{"compound": "(110)-oriented ordered HgSe0.5Te0.5 surface", "space_group": "Pmc21", "system": "3.9-Å-thick slab", "method": "HSEsol", "ionization energy [eV]": 5.64}
{"compound": "In3P2Sb", "space_group": "I-4m2", "system": "(100) surface, 10.8 Å film", "method": "DFT-LDA", "ionization energy [eV]": 4.86}
{"compound": "(11-20)-oriented GaAlNP surface", "space_group": "P3m1", "system": "8.6-Å-thick slab", "method": "HSE06 hybrid DFT", "ionization energy [eV]": 5.30}
{"compound": "(11-20)-oriented ordered ZnS0.5Te0.5 surface", "space_group": "P3m1", "system": "8.1-Å-thick slab", "method": "DFT (PBE)", "ionization energy [eV]": 5.45}
{"compound": "(100)-oriented Li2CaGeO4 surface", "space_group": "I-42m", "system": "10.3-Å-thick slab", "method": "HSE06@PBE", "ionization energy [eV]": 8.37}
{"compound": "(10-10)-oriented lonsdaleite-type Sn surface", "system": "hydrogen-terminated film, 4.0 Å thick", "method": "DFT (PBEsol)", "ionization energy [eV]": 4.84}
{"compound": "(100)-oriented β-InGaO3 surface", "system": "6.5-Å-thick slab", "method": "HSE06@PBE", "ionization energy [eV]": 8.08}
{"compound": "(11-20)-oriented ordered In0.5Al0.5As surface", "space_group": "P3m1", "system": "8.3-Å-thick slab", "method": "r2SCAN meta-GGA", "ionization energy [eV]": 5.53}
{"compound": "HfSSe", "space_group": "P3m1", "system": "sheet, 1-layer", "method": "DFT (PBE)", "remark": "doubtful", "ionization energy [eV]": 6.01}
{"compound": "(010)-oriented TiO2 surface", "space_group": "Pnma", "system": "7.5-Å-thick slab", "method": "HSE06 hybrid DFT", "ionization energy [eV]": 8.78, "experimental value": "TiO2 (anatase, I41/amd): ionisation energy 7.3 eV (valence band maximum relative to vacuum)"}
{"compound": "(11-20)-oriented rhombohedral LaAlO3 surface", "system": "8.0-Å-thick slab", "method": "PBE0", "ionization energy [eV]": 7.56}
{"compound": "(110)-oriented GaP surface", "system": "5.8-Å-thick slab", "method": "rSCAN", "ionization energy [eV]": 5.75, "experimental value": "ionisation energy 6.01 eV ((110) face)"}
{"compound": "CdGeI4", "space_group": "Pm", "system": "sheet, 2L", "method": "DFT-LDA", "ionization energy [eV]": 5.76}
{"compound": "(010)-oriented ordered Hf0.5Ti0.5O2 surface", "space_group": "P21212", "system": "10.1-Å-thick slab", "method": "DFT (PBEsol)", "ionization energy [eV]": 6.78}
{"compound": "(010)-oriented BiSb3SeTe5 surface", "space_group": "Cm", "system": "4.3-Å-thick slab", "method": "DFT (PBE)", "ionization energy [eV]": 5.01}
{"compound": "(110)-oriented NaAgO surface", "space_group": "F-43m", "system": "6.0-Å-thick slab", "method": "PBE+D3(BJ)", "ionization energy [eV]": 3.96}